Gd(OH)3 (P63/m): theory against experiment

### Net moment
| source | value | notes |
|---|---|---|
| r2SCAN+rVV10 | 0 μB/atom | calculated |
| DFT (PBE) | 1 μB/atom | calculated |
| DFT (r2SCAN) | 0 μB/atom | calculated |
| expt. | 0.9986 μB | saturation moment per atom, powder, in a saturating field, 2 K, SQUID magnetisation |

### Lattice constant c
| source | value | notes |
|---|---|---|
| DFT (PBE) | 3.621 Å | calculated |
| expt. | 3.63 Å | - |
| expt. | 3.61 Å | hexagonal |
| expt. | 3.631 Å | hexagonal |

### Volume
| source | value | notes |
|---|---|---|
| MACE-MPA-0 (machine-learned potential) | 9.207 Å³/atom | calculated |
| DFT (PBE) | 9.219 Å³/atom | calculated |
| r2SCAN+rVV10 | 8.82 Å³/atom | calculated |
| DFT (r2SCAN) | 8.97 Å³/atom | calculated |
| CHGNet 0.3.0 (machine-learned potential) | 9.263 Å³/atom | calculated |
| expt. | 9.00 Å³/atom | diffraction |

### Lattice constant a
| source | value | notes |
|---|---|---|
| DFT (PBE) | 6.415 Å | calculated |
| expt. | 6.329 Å | hexagonal |
| expt. | 6.3 Å | hexagonal |
| expt. | 6.345 Å | - |

### Density
| source | value | notes |
|---|---|---|
| r2SCAN+rVV10 | 5.6 g/cm³ | calculated |
| DFT (r2SCAN) | 5.51 g/cm³ | calculated |
| DFT (PBE) | 5.359 g/cm³ | calculated |
| expt. | 5.56 g/cm³ | - |